DFT results

At the DFT (PBEsol) level, LaZrNbN₃ [P2₁/m] shows an energy of formation of -1.6 eV per atom.
According to HSE06 hybrid DFT, FeRh₅Ga₄ [P4/mmm] (remark: doubtful: it includes the strain energy of another functional's geometry) has an energy of formation of -0.9 eV per atom.
When Pd3In (I4/mmm) is measured, the formation enthalpy is -212.6 kJ/mol, or -0.5509 eV/atom (powder, 320 K, liquid-tin solution calorimetry). According to r2SCAN+SOC, Pd₃In [Pmmn] has an energy of formation of -0.5 eV per atom.
At the GAM level, Ru2PdNiSiGe3 [Cm] (remark: doubtful: it includes the strain energy of another functional's geometry) shows an energy of formation of -0.3 eV per atom.
At the r2SCAN meta-GGA level, Ca2Ga2O5 [Ima2] shows an energy of formation of -2.7 eV per atom.
At the r2SCAN meta-GGA level, ordered InP₀.₆As₀.₄ [R-3m] shows an energy of formation of -0.1 eV per atom.
At the vdW-DF3-opt1 level, Ti₈Nb [I4/mmm] (remark: doubtful: it includes the strain energy of another functional's geometry) shows an energy of formation of 0.1 eV per atom.
According to r2SCAN+SOC, Sr₅Pt₂Sn [I4/mcm] (remark: doubtful: it includes the strain energy of another functional's geometry) has an energy of formation of -0.8 eV per atom.
According to r2SCAN meta-GGA, LaScO₂S [Cmcm] has an energy of formation of -3.3 eV per atom.
At the DFT-LDA level, In₃Ga₃PAs₅ [Cm] (remark: doubtful: it includes the strain energy of another functional's geometry) shows an energy of formation of -0.2 eV per atom.
According to PET-OMat-S+D3(BJ) (machine-learned potential), a 2D form of ordered In₀.₂₅Ga₀.₇₅Se₀.₇₅S₀.₂₅ [Pm] (1 layer) has an energy of formation of -0.5 eV per atom.
According to HSE06 hybrid DFT, Mg₄PdZn₂ [R-3m] (remark: doubtful: it includes the strain energy of another functional's geometry) has an energy of formation of -0.3 eV per atom.
According to r2SCAN meta-GGA, LiMgPtSb [F-43m] has an energy of formation of -0.7 eV per atom.
According to r2SCAN+D3(BJ), BiSbSSeTe [Pm] has an energy of formation of -0.3 eV per atom.
At the r2SCAN meta-GGA level, MgAg2SiTe4 [I-42m] shows an energy of formation of -0.3 eV per atom.
At the N12 level, ordered Zn₀.₁₂₅Cd₀.₁₂₅Hg₀.₇₅S₀.₅Te₀.₂₅Se₀.₂₅ [Cm] shows an energy of formation of -0.2 eV per atom.
At the r2SCAN meta-GGA level, NbVO₅ [P4/nmm] shows an energy of formation of -2.8 eV per atom.
At the DFT (PBEsol) level, La₂Rh₃Zn [P6₃/mmc] shows an energy of formation of -0.6 eV per atom.
At the r2SCAN+D3(BJ)-ATM+SOC level, Ag₂CuSnS₄ [I-4] (remark: doubtful: it includes the strain energy of another functional's geometry) shows an energy of formation of -0.4 eV per atom.
At the r2SCAN+SOC level, YRh₂GaSi [P4/nmm] (remark: doubtful: it includes the strain energy of another functional's geometry) shows an energy of formation of -1.1 eV per atom.
At the r2SCAN meta-GGA level, BaCaScTaO₆ [F-43m] shows an energy of formation of -3.5 eV per atom.
According to HSE06 hybrid DFT, LaY₂Mn₄Sn₄ [Immm] (remark: doubtful: it includes the strain energy of another functional's geometry) has an energy of formation of -0.5 eV per atom.
According to r2SCAN meta-GGA, Y₃Sn₄ [Cmcm] has an energy of formation of -0.8 eV per atom.
According to optB88-vdW, ordered W₀.₇₅Mo₀.₂₅STe [Cm] has an energy of formation of -0.5 eV per atom.